DFT results

| formula | theory | polycrystalline shear modulus in the Voigt-Reuss-Hill approximation [GPa] | isotropic Young's modulus in the Voigt–Reuss–Hill (VRH) scheme [GPa] | elastic constant C11 [GPa] | elastic constant C12 [GPa] | elastic constant C13 [GPa] | observed |
|---|---|---|---|---|---|---|---|
| zircon (ZrSiO4) | DFT (PBEsol) | 101.6 | 264.3 | 406.2 | 68.05 | 149.7 | shear modulus = 98.5 GPa (zircon, 293 K, resonant ultrasound spectroscopy), Young's modulus = 195 GPa (zircon, 298 K), C11 = 431.4 GPa (zircon, 293 K, resonant ultrasound spectroscopy), C12 = 70.3 GPa (zircon, single crystal, set iii of three), C13 = 150.2 GPa (zircon) |